{"formula": "tetragonal Ag₂CuSnTe₄", "sg": "I4̄2m", "xc": "hybrid DFT (HSE06)", "density of states within about 0.4 eV of the Fermi level [states/eV per atom]": 0.399}
{"formula": "MgZn3Si2O8", "sg": "C2", "case": "neutral Zn vacancy (site 1 of 2), 28-atom cell, from the pure elements", "xc": "DFT (PBEsol)", "defect formation energy [eV]": 6.41}
{"formula": "Hf3Co2Cu", "sg": "P4/mmm", "case": "Pd substituting for Cu, 1 in 4", "xc": "r²SCAN+rVV10", "density of states within about 0.4 eV of the Fermi level [states/eV per atom]": 0.612, "spin polarisation near the Fermi level [%]": 26.59, "net spin moment of the cell [μB]": 7.115, "largest spin moment on one atom [μB]": 1.505}
{"formula": "monoclinic ordered Zn₀.₂Cd₀.₂Hg₀.₆S₀.₄Te₀.₆", "sg": "Pm", "xc": "SG4", "volume [Å³/atom]": 29.2}
{"formula": "tetragonal Pb₃GeTe₁₂", "sg": "I4/mmm", "xc": "DFT (PBEsol)", "density of states within about 0.4 eV of the Fermi level [states/eV per atom]": 0.435}
{"formula": "tetragonal TaPd", "sg": "P4/nmm", "case": "substitutional Sb on the Ta site, site fraction 1/16", "xc": "GAM", "density of states within about 0.4 eV of the Fermi level [states/eV per atom]": 0.574}
{"formula": "monoclinic ordered HfSe₁.₂₅Te₀.₇₅", "sg": "Pm", "case": "neutral Te self-interstitial, 24-atom supercell, elemental reference states", "xc": "rVV10", "defect formation energy [eV]": 2.68}
{"formula": "orthorhombic Zr₂Ti₃NbN₆", "sg": "Pmm2", "case": "neutral N vacancy (site 4 of 6), 48 atoms/cell", "xc": "r²SCAN+rVV10", "density of states within about 0.4 eV of the Fermi level [states/eV per atom]": 0.389}
{"formula": "orthorhombic Au₆Ag₅Cu", "sg": "Immm", "case": "(001)-oriented surface, 18.2 Å thin film", "xc": "EAM (force field)", "surface energy [J/m2]": 1.02}
{"formula": "BiSb₃Se₄Te₂", "case": "substitutional Br on the Te site (next to 1 Bi and 5 Sb) in a sheet, site fraction 1/4", "xc": "hybrid DFT (HSE06)", "calculated widest gap near the Fermi level [eV]": 0.803, "calculated gap between filled and empty levels [eV]": 0.000}
{"formula": "ZnFePO5", "sg": "P-1", "xc": "AM05", "largest spin moment on one atom [μB]": 3.741}
{"formula": "trigonal Nb₂C", "sg": "P3̄m1", "lab value": "a = 3.128, c = 4.974 Å (Mo2C type, pseudohexagonal), density 7.85 g/cm³ (Mo2C type, x-ray)", "xc": "DFT (r2SCAN)", "lattice constant a [Å]": 3.132, "lattice constant c [Å]": 4.981, "density [g/cm³]": 7.761, "mean distance to the nearest neighbour [Å]": 2.197, "shortest distance between two atoms [Å]": 2.197}
{"formula": "pyrophyllite dehydroxylate (Al₂Si₄O₁₁)", "lab value": "a = 5.191 Å (powder X-ray diffraction, on the paper's own axes)", "xc": "r²SCAN+D3(BJ)", "lattice constant a [Å]": 5.183, "lattice constant b [Å]": 5.190, "lattice constant c [Å]": 9.355, "density [g/cm³]": 2.621, "mean distance to the nearest neighbour [Å]": 1.629, "mean distance from Si to its 4 nearest neighbours [Å]": 1.621}
{"formula": "wurtzite CdSe", "sg": "P63mc", "case": "(10-10) surface, 3.7 Å film", "lab value": "CdSe (wurtzite, P63mc): ionisation energy 6.62 eV (photothreshold)", "xc": "DFT (r2SCAN)", "ionization energy [eV]": 5.83}
{"formula": "hexagonal ScSb", "sg": "P6₃/mmc", "case": "(112̄0)-oriented surface, 4.1 Å thin film", "xc": "DFT (PBEsol)", "ionization energy [eV]": 5.45}
{"formula": "orthorhombic Mg₆Ga₅Al", "sg": "Immm", "xc": "hybrid DFT (HSE06)", "remark": "doubtful: it includes the strain energy of another functional's geometry", "energy of formation [eV/atom]": -0.10}